We ran derived from AMSET without the carriers' screening of phonons (r²SCAN's bands fitted to HSE06's, with spin-orbit coupling), and from the phonons' Boltzmann equation (r²SCAN) on tetragonal Ga2GeTe (I-42d) and found that its peak n-type ZT at 300 K with the calculated lattice thermal conductivity is 0.0267. When trigonal Y2MgAg3 (P-3m1) is calculated with r²SCAN, the calculated density is 6.59 g/cm3, the formation energy with respect to competing phases is 14 meV atom⁻¹, the crystal binding energy relative to isolated atoms is 3.39 eV/atom and the DOS at the Fermi level is 0.62 per eV per atom. We ran r²SCANh on Zn2SiO4 (Pbca) and found that its volume is 11.4 A^3/atom. In experiments on Zn2SiO4 (R-3), the volume is 12.42 Å³/atom (diffraction). We ran Boltzmann equation in r²SCAN+rVV10 on HfTe4 (P4/mcc) (remark: without scattering by electrons; metallic, and in good metals electrons carry most of the heat; the lattice part leaves out scattering by electrons, so may be too high) and found that its κe at 300 K (Wiedemann–Franz, r2SCAN) is 9.30 W/(m K), its ratio of largest to smallest principal lattice thermal conductivity at 300 K from the phonon Boltzmann equation at the r²SCAN level is 1.64, its 300 K lattice thermal conductivity (LTC) in the lowest-κ direction from r2SCAN Boltzmann transport calculations is 2.89 W/(m K) and its directionally averaged lattice thermal conductivity κL at 300 K from the r2SCAN phonon BTE is 3.50 W/(m K). We ran a model fitted to full electron-phonon transport (PBEsol, on bands fitted to HSE06's) on orthorhombic BaCaGa4O8 (Imm2) and found that its optimized power factor S²σ for electron doping (directional mean, model calibrated on full matrix elements) is 1.7 μW/(cm K²). When tetragonal Ta4FeGe (P4/mcc) is calculated with r²SCAN, the calculated density is 14.45 g/cm3, the formation energy with respect to competing phases is 44 meV atom⁻¹, the crystal binding energy relative to isolated atoms is 6.93 eV/atom and the DOS at the Fermi level is 0.57 per eV per atom. When orthorhombic La2ZnO4 (Pnma) is calculated with HSE06, the phonon thermal conductivity in the direction of highest conductivity at 300 K from HSE06 Boltzmann transport calculations is 4.33 W/(m K). When orthorhombic Mg2CdZnO4 (Pmn21) is calculated with r²SCAN, the shear modulus μ is 38 GPa and the tensile modulus is 104 GPa. When triclinic Bi3W2AsO12 (P1) is calculated with r²SCAN, the calculated density is 8.37 g/cm3, the formation energy with respect to competing phases is 15 meV atom⁻¹ and the crystal binding energy relative to isolated atoms is 5.12 eV/atom. When ZnInAsSe (Pmn21) (temperature: 900, bands: hse06, carriers: electrons, doping: 19) is calculated with perturbation theory (r²SCAN), the electronic contribution to the dielectric constant as entered in AMSET is 9.1. We ran HSE06 on KCa2Nb3O10 (P21/m) and found that its magnetization M is 0.00 μB per atom. When the orthorhombic La2Fe2Se5(041) surface (Cmc21) is calculated with r²SCAN (remark: may be polar), the E_surf is 0.60 J/m². When monoclinic PbSiTe2 (Pm) is calculated with r²SCAN+rVV10, the BTE-calculated LTC along the a axis at 300 K using r2SCAN is 1.40 W/(m K), the lattice contribution to the thermal conductivity along b at 300 K (Boltzmann transport, r2SCAN meta-GGA) is 2.19 W/(m K), the κph ∥ c (300 K, BTE, r2SCAN) is 0.97 W/(m K), the cutoff MFP giving half of the total lattice thermal conductivity at 300 K by the BTE with the r2SCAN meta-GGA is 10.0 nm, the average LTC at 300 K excluding isotope scattering, from r2SCAN Boltzmann transport calculations is 1.53 W/(m K) and the relative weight of four-phonon processes in the scattering of heat-conducting phonons at 300 K (r2SCAN Boltzmann transport) is 11.7 %. When La3Te (Pnma) is calculated with r²SCAN, the calculated density is 6.59 g/cm3, the crystal binding energy relative to isolated atoms is 4.41 eV/atom and the DOS at the Fermi level is 1.18 per eV per atom. When tetragonal BaSe2S (P-421m) is calculated with r²SCAN, the lattice thermal conductivity along the most conductive direction at 300 K (BTE, r2SCAN) is 1.12 W/(m K). When tetragonal Hf3Ir (I-42m) (non-spin-polarized) is calculated with r²SCAN+rVV10, the calculated density is 15.22 g/cm3, the crystal binding energy relative to isolated atoms is 7.49 eV/atom and the DOS at the Fermi level is 1.004 per eV per atom.